In₄NAs₃ (P2₁, no. 4), Fe incorporated on the In sublattice (FeIn) (site 2 of 4), 1 in 16 by r²SCAN (remark: doubtful: the moment doesn't fit the electron count, so bands are partly filled on this k-mesh) => net spin moment of the cell 3.153 μB, largest spin moment on one atom 3.100 μB
VO₃ (C2/m, no. 12), F incorporated on the O sublattice (F_O) (site 4 of 6), 1 in 24 by HSE06+D3(BJ) => calculated widest gap near the Fermi level 1.345 eV, calculated gap between filled and empty levels 0.860 eV, net spin moment of the cell 5 μB, largest spin moment on one atom 0.666 μB
Y₅PdIn₄ (P4/mmm, no. 123) by r2SCAN+D3(BJ) => density of states within about 0.2 eV of the Fermi level 0.512 states/eV per atom
PuWC₂ (Pnma, no. 62) by PBEsol => density of states within about 0.4 eV of the Fermi level 1.313 states/eV per atom
VSn₂ (P6₄22, no. 181) by PBEsol => volume 19.1 Å³/atom [measured: VSn2 (Fddd): volume = 20.24 Å³/atom (diffraction)]
Rb₂PdSe₂ (Immm, no. 71), (100) facet, 7.6 Å film by HSE06 => calculated band gap 0.87 eV
InAuNiSn (C2/m), (010) surface, 4.1 Å film by r²SCAN => surface energy 0.94 J/m2
Ag₃GeTe₄ (Pmn2₁, no. 31) by PET-OMAD-S (machine-learned potential) => elastic Debye temperature 133.7 K